Computed values

At the r2SCAN level, a neutral Pd vacancy (site 2 of 3) in vysotskite (PdS) (32-site supercell) shows a mean outward displacement of first-shell atoms from the defect site of 0.029 Å and a largest displacement of a host atom of 0.054 Å.

According to HSE06@PBE, an As1 O6 Pb1 Sb1(11-20) slab (P312) (slab thickness = 10.4 Å) has a VBM depth below vacuum of 8.26 eV.

According to PBE+D3(BJ), an I dopant on a S site (next to 3 Mo) in Mo1 Nb1 S2 Se2 (P3m1) (doped at 1 in 8, biaxially strained by -0.8% in the (0001) plane) has a unit-cell parameter a of 3.260 Å, a length of lattice vector c of 12.44 Å, a doped-site bond distance d_avg, averaged over the 3 nearest neighbours of 2.729 Å and a ΔV_atom/V_atom of 0.628 %.

At the HSE06 level, neutral antisite As on the Ga sublattice in CuPt-ordered InGaAs2 (R3m) (28-site supercell) shows a calculated width of the largest electronic gap close to EF of 1.102 eV and a calculated energy separation between the highest filled and lowest empty states of 1.102 eV. In the lab, Ga0.5In0.5As (alloy, F-43m) shows a band gap of 0.72 eV (polycrystal, 300 K, direct, n = 5e16 to 2.5e18 cm-3, photoconductivity).

According to r2SCAN, Al1 Zr3 (P63/mmc) has a cell volume per atom of 21.1 Å³ per atom. When Al1 Zr3 (Pm-3m) is measured, the volume is 21.18 Å³/atom (diffraction).

At the PBEsol level, As1 Ga1 In2 N2 (P3m1) shows a unit-cell parameter a of 3.583 Å, a length of lattice vector c of 9.437 Å, a density of 6.367 g/cc, a mean NN distance of 2.149 Å and a minimum distance between any two atoms of 1.945 Å.

According to EAM (force field), Pt3 W1 (I4/mmm) has a cell volume per atom of 15.9 Å³ per atom.

According to LDA, the (100) surface of IrPtSi2 (Pmn21) (3.5 Å film) has a surface energy γ of 1.76 J m⁻².

According to PET-OMAD-S (machine-learned potential), S1 Se3 Te4 Zn8 (I-4m2) has a cell volume per atom of 24.7 Å³ per atom.

According to PBEsol+D3(BJ), a Bi dopant on a Ge site (next to 1 Ge and 3 Sn) in Ge1 Si1 Sn1 (P3m1) (site fraction 1/8) (remark: doubtful) has a DOS near EF (about ±0.4 eV) of 0.164 states/eV per atom.

According to PBE, MgZn5O6 (P31m) has an average electron effective mass of 0.19 m_e.

At the PBEsol level, an Al2 Hf1 O6 Pb1(11-20) slab (P-3m1) (slab thickness = 7.0 Å) shows a VBM depth below vacuum of 4.73 eV.

According to LDA, a sheet of GeSb2Te4 (remark: doubtful) has an electron affinity of 4.55 eV.

At the PBE+D3(BJ) level, a Ca1 Cl1 F1(11-20) slab (P63/mmc) (slab thickness = 9.8 Å) (remark: doubtful: it includes the strain energy of another functional's geometry) shows a surface energy γ of 0.79 J m⁻².

At the HSE06@PBE level, a B1 C2 P1(110) slab (P2221) (slab thickness = 8.6 Å) shows a VBM depth below vacuum of 5.29 eV.

According to HSE06@PBE, a wurtzite MgO(10-10) slab (slab thickness = 5.7 Å) has a calculated minimum direct band gap of 4.614 eV. Measurements on bulk MgO (rock-salt, Fm-3m) find a band gap of 7.8 eV (approximate).